{"formula": "orthorhombic LAH", "sg": "Cmm2, #35", "case": "neutral aluminum vacancy, biaxially strained by +0.75% in the (110) plane, cell of 48 atoms", "xc": "vdW-DF", "total spin moment m_s of the cell [Bohr magnetons]": 3, "highest spin magnetic moment among all atomic sites [Bohr magnetons]": 0.529}
{"formula": "SrCaZnWO6", "sg": "Pc", "xc": "DFT (LDA)", "remark": "doubtful", "effective mass of electrons [m_0]": 2.06}
{"formula": "monoclinic zirconium orthosilicate", "sg": "P2, #3", "xc": "DFT-r2SCAN", "calculated band gap [eV]": 5.4, "experimental value": "ZrSiO4 (I41/amd): band gap 7.1 eV (estimate from synchrotron-excited luminescence spectra)"}
{"formula": "Hf3As2S3", "sg": "P-62m", "case": "(10-10) surface, 12.4 Å film", "xc": "PW91", "calculated band gap [eV]": 0.0}
{"formula": "orthorhombic Cr2AsSb", "sg": "Pmn2_1, #31", "case": "(100) face, film thickness 5.5 Å", "xc": "DFT (LDA)", "calculated band gap [eV]": 0.0}
{"formula": "beta-Si3N4", "sg": "P63/m", "case": "(0001) surface, 7.3 Å film", "xc": "DFT (LDA)", "IP [eV]": 6.2}
{"formula": "Zr6P2O", "sg": "C2/m", "case": "neutral Zr vacancy (15-fold site), 27-atom cell, from the pure elements", "xc": "DFT-PBE", "remark": "doubtful: it includes the strain energy of another functional's geometry", "defect formation energy [eV]": 2.7}
{"formula": "monoclinic CsRbIn2Te4", "sg": "C2, #5", "case": "arsenic dopant on a tellurium site (site 2 of 2), site fraction 1/16", "xc": "r²SCAN+D3(BJ)-ATM", "remark": "doubtful: it includes the strain energy of another functional's geometry", "substitution energy E_sub [eV]": 1.7}
{"formula": "monoclinic Ga2GeSiO7", "sg": "Cm, #8", "case": "(010) face, film thickness 4.1 Å", "xc": "DFT-PBEsol", "surface energy γ [J/m2]": 1.4}
{"formula": "Mg2GeSiN4", "sg": "P21", "case": "Ga substituting for Si, 1 in 4", "xc": "DFT-HSE06", "calculated largest energy gap near the Fermi level [eV]": 3.975, "calculated HOMO-LUMO gap [eV]": 0.220, "total spin moment m_s of the cell [Bohr magnetons]": 0.999, "highest spin magnetic moment among all atomic sites [Bohr magnetons]": 0.322}
{"formula": "orthorhombic TaW2MoSe8", "sg": "Pmm2, #25", "case": "neutral tungsten-on-selenium antisite defect (site 1 of 4), supercell of 24 atoms", "xc": "rev-vdW-DF2", "density of states within about 0.4 eV of the Fermi energy [states/eV per atom]": 0.104}
{"formula": "trigonal Zn2SeTe", "sg": "P3m1, #156", "case": "neutral zinc vacancy (next to 3 Se and 1 Te), supercell of 36 atoms", "xc": "DFT-PBE", "mean outward NN displacement Δr around the defect [Å]": -0.078, "maximum atomic displacement in the host lattice [Å]": 0.246}
{"formula": "Bi2Te3", "sg": "R-3m", "xc": "vdW-DF-cx", "remark": "doubtful: the gap is so narrow that the bands may be inverted", "effective mass of electrons [m_0]": 0.09, "experimental value": "electron mass 0.58 m_e (tetradymite, density-of-states)"}
{"formula": "orthorhombic TlTaS3", "sg": "Pnma, #62", "case": "(010) face, film thickness 3.5 Å", "xc": "rev-vdW-DF2", "remark": "doubtful: it includes the strain energy of another functional's geometry", "surface energy γ [J/m2]": 0.4}
{"formula": "hexagonal Cs2GeCS", "sg": "P-6m2, #187", "xc": "DFT-PBE", "remark": "doubtful: it includes the strain energy of another functional's geometry", "E_form [eV per atom]": 0.4}
{"formula": "orthorhombic In2AlAs2Sb", "sg": "Imm2, #44", "case": "(010) face, film thickness 4.3 Å", "xc": "DFT-r2SCAN", "surface energy γ [J/m2]": 0.5}